Simulation summary

La4Zn2Al in R-3m, rhombohedral
functional: PET-MAD-S 1.6 (machine-learned potential)
single-crystal elastic constant C11: 45.23 GPa
single-crystal elastic constant C12: 41.24 GPa
single-crystal elastic constant C13: 19.75 GPa
single-crystal elastic constant C33: 90.11 GPa
single-crystal elastic constant C44: 20.71 GPa

Fe in Fm-3m, cubic
functional: PBEsol
remark: doubtful
single-crystal elastic constant C12: 220.4 GPa
maximum local spin moment: 0.416 μB
Voigt-Reuss-Hill Poisson ratio ν_VRH: 0.238
experimental value: Fe (Im-3m): Poisson's ratio = 0.28 (welded); Fe (γ, Fm-3m): ordered moment = 0.7 μB (for Fe, neutron diffraction)

V2MoTiN4 in P-6m2, hexagonal, on the lattice of V2MoCrN4
functional: MACE-MPA-0 (machine-learned potential)
single-crystal elastic constant C44: 175.4 GPa
Voigt-Reuss-Hill Poisson ratio ν_VRH: 0.312
aggregate compressional wave velocity V_P: 9.837 km/s
polycrystalline transverse sound velocity: 5.139 km/s
Debye temperature derived from elastic moduli: 820.9 K

CuCN in P6mm, hexagonal, -1.2% biaxial strain in the (11-20) plane
functional: r2SCAN
mean atomic volume: 15.5 Å³ per atom

Ti7Te in Fm-3m, cubic
functional: MACE-MPA-0 (machine-learned potential)
Hill-averaged shear modulus G_H: 31.02 GPa
Hill-averaged Young's modulus: 85.53 GPa
single-crystal elastic constant C11: 126.3 GPa
single-crystal elastic constant C12: 112.8 GPa
single-crystal elastic constant C44: 74.29 GPa
Voigt-Reuss-Hill Poisson ratio ν_VRH: 0.379

TiCuAl in Imma, orthorhombic
functional: r2SCAN
D(E) averaged from about 0.2 eV below to about 0.2 eV above E_F: 0.481 states/eV per atom
spin polarization near E_F: 8.37 %
maximum local spin moment: 1.073 μB

TaCu5Al4 in P4/mmm
functional: PBEsol
enthalpy of formation: -0.16 eV per atom

CaFeSi2O6 hedenbergite, spins ferromagnetic
functional: r2SCAN
remark: doubtful: the run may have ended in a false, metastable or unconverged electronic or spin state
a-axis lattice constant: 9.941 Å
lattice parameter b: 8.874 Å
lattice parameter c: 5.202 Å
calculated density: 3.699 g/cc
angle between the a and c axes of the conventional cell: 103.9 deg
experimental value: CaFeSi2O6 (C2/c): a = 9.843, b = 9.007, c = 5.24 Å (1.4 K, powder neutron diffraction, on the paper's own axes); CaFeSi2O6 (hedenbergite (monoclinic pyroxene), C2/c): density = 3.55 g/cm³

AlRu2MoN4 in P3m1, trigonal
functional: MACE-MPA-0 (machine-learned potential)
remark: without LO-TO splitting
highest phonon wavenumber at q = 0 (without LO–TO splitting): 586 cm-1

Fe2Te in C2/m, monoclinic
functional: PET-OMat-S (machine-learned potential)
lowest zone-center optical phonon frequency (negative if imaginary): 35.81 cm-1

Mn4GaC2As in P-6m2, hexagonal, at 1.5 GPa
functional: SCAN
D(E) averaged from about 0.2 eV below to about 0.2 eV above E_F: 0.419 states/eV per atom
spin polarization near E_F: -29.91 %
maximum local spin moment: 2.412 μB

BaVS3 in Pm-3m, cubic, at 4 GPa
functional: LDA
D(E) averaged from about 0.2 eV below to about 0.2 eV above E_F: 0.532 states/eV per atom
spin polarization near E_F: 13.38 %

KAlO2 in Pbca, orthorhombic, +1.6% biaxial strain in the (001) plane, other dimensions held
functional: DD-r2SCANH
calculated E_g: 7.94 eV

Ti2Ni4ZnAl in P-3m1, trigonal
functional: HISS
mean atomic volume: 12.8 Å³ per atom

SrRu2SiP in I4mm, tetragonal
functional: HSE06
calculated E_g: 0.00 eV

MnNi2 in P2_1/m, monoclinic, -3% uniaxial strain along [100]
functional: PBEsol
D(E) averaged from about 0.4 eV below to about 0.4 eV above E_F: 1.284 states/eV per atom
maximum local spin moment: 2.613 μB
energy relative to the unstrained structure: 8.516 meV per atom
uniaxial tensile stress (negative in compression): -8.631 GPa

Zr3In2Ga in P4/mmm, tetragonal, -0.75% uniaxial strain along [100]
functional: PBEsol
D(E) averaged from about 0.2 eV below to about 0.2 eV above E_F: 0.726 states/eV per atom
energy relative to the unstrained structure: 0.567 meV per atom
uniaxial tensile stress (negative in compression): -1.023 GPa

wurtzite ZnS in P6_3mc, hexagonal, +3% biaxial strain in the (11-20) plane
functional: r2SCAN
hole effective mass (harmonic mean over directions): 0.485 m_0
energy relative to the unstrained structure: 14.78 meV per atom
average in-plane stress (tensile positive): 4.265 GPa
experimental value: unstrained ZnS (P63mc): hole mass = 1.4 m_e (along c, top)

Mn4Ir3PtSn4 in P-43m, cubic, spins parallel
functional: HSE06
magnetization M: 1.36 μB per atom

rock-salt ZnO, -1.5% uniaxial strain along [001]
functional: HSE06
calculated E_g: 2.67 eV
experimental value: unstrained ZnO (hexagonal): band gap = 3.3 eV (4 K, direct)

Sr3HfTiMnO9 in P3m1, trigonal
functional: r2SCAN
maximum local spin moment: 2.769 μB

ScTaC2 in Pmmn, orthorhombic, -1% uniaxial strain along [100]
functional: SevenNet-0 (machine-learned potential)
mean atomic volume: 11.9 Å³ per atom

Sn3Br2I4 in P-3m1, at 4 GPa
functional: HSE06
calculated E_g: 1.89 eV

Au3Cu7 in C2/m, monoclinic, +1.2% uniaxial strain along [100]
functional: HISS
calculated E_g: 0.00 eV